Computed values

hexagonal Pt2Si was studied in r²SCAN, where its formation energy equals -0.6 eV/atom. In experiments on Pt2Si (I4/mmm), the formation enthalpy is -190 kJ/mol (298.15 K, calorimetry). BaMgZnSn2 (P4/nmm) was studied in r²SCAN+rVV10, where its formation energy equals -0.6 eV/atom. ZrCuSnSb (P4/nmm) was studied in GGA-PBE, where its formation energy equals -0.3 eV/atom. Sn3Sb2Te3 (Amm2) was studied in r²SCAN, where its formation energy equals -0.2 eV/atom.